Compound; Symmetry; Method; Remark; Computed band gap [eV]; expt.
SrSc2O4; Fd-3m; DD-r²SCANH with spin-orbit coupling; -; 6.53; -
Au2SiO3; Cmcm; HSE06 hybrid DFT; -; 1.86; -
TiW3; Immm; r2SCAN meta-GGA; -; 0.00; -
calcium-ferrite-type CaGa2O4; -; r²SCAN0; -; 6.56; -
Ca2LaTaO6; Pc; HSE06 hybrid DFT; -; 5.76; -
SrIn2O4; Pnma; G0W0 with spin-orbit coupling; -; 3.93; band gap = 3.6 eV (tunnel structure)
K2HgSnSe4; I-42m; HSE06 hybrid DFT; -; 2.41; K2HgSnSe4 (tetragonal): band gap = 2.01 eV
Ta2Pd3Se8; Pbam; r2SCAN meta-GGA; -; 0.80; -
ordered Mg0.25Cd0.5Zn0.25Te; I-4; DD-RSH-CAM with spin-orbit coupling; -; 2.25; -
β-Be3N2; -; HSE06 hybrid DFT; -; 4.63; Be3N2 (Ia-3): band gap = 3.8 eV (film, ellipsometry)
PbIn2O5; Pnma; HSE06 hybrid DFT; -; 1.25; -
Tb3In5S12; P21/m; HSE06 hybrid DFT; 4f levels left out; 2.42; -
SrIn12O19; P63/mmc; HSE06 hybrid DFT; -; 1.83; -
hexagonal LiBH4; -; r2SCAN meta-GGA; -; 7.31; -
K3SmSb2O6; P-3m1; r²SCANh; 4f levels left out; 3.87; -
TaVO5; Pnma; G0W0 with spin-orbit coupling; -; 3.98; -